We ran DFT (r2SCAN) on the point defect Sn(Al) (next to 3 Ag, 6 Al and 3 Cu) in Ag2CuAl4 in #160 (1 in 16) and found that its ΔE_sub is 0.76 eV.
We ran rev-vdW-DF2 on the neutral point defect Ga(In) (next to 2 As and 2 Sb) in ordered In0.4Ga0.6As0.2Sb0.8 in #44 (30-atom cell) (remark: doubtful: the k-points may have missed a band edge, or a crossing of bands) and found that its theoretical energy separation between the highest filled and lowest empty states is 0.041 eV.
When As substituting for W in wolframite-type MgWO4 in P2/c (1 in 8) is calculated with SOGGA11 (remark: doubtful: it includes the strain energy of another functional's geometry), the ΔE_sub is 6.31 eV.
When YbCuBi in #186 is calculated with r²SCAN+D4 (remark: doubtful), the DOS near EF (about ±0.2 eV) is 0.849 states/eV per atom.
When the neutral point defect H(i) in CdMnBr4 in #166 (24-atom cell) is calculated with rev-vdW-DF2, the net μ_spin per cell is 19 μB and the max. atomic spin moment ms is 4.416 μB.
When a sheet of CuC2NH2Br in P-1 (2 layers) is calculated with HSE06+D3, the theoretical band-gap energy is 2.03 eV.
We ran DFT (r2SCAN) on monoclinic Nb6C5 in C2/m and found that its unit-cell parameter a is 5.491 Å, its b lattice parameter is 9.489 Å and its c is 5.479 Å. Measurements on it find a = 5.447, b = 9.435, c = 5.447 Å (diffraction, on the paper's own axes).
We ran DFT (PBEsol) on a (100) slab of VCoGe in #62 (6.0 Å film) and found that its surface energy per unit area is 2.13 J/m^2.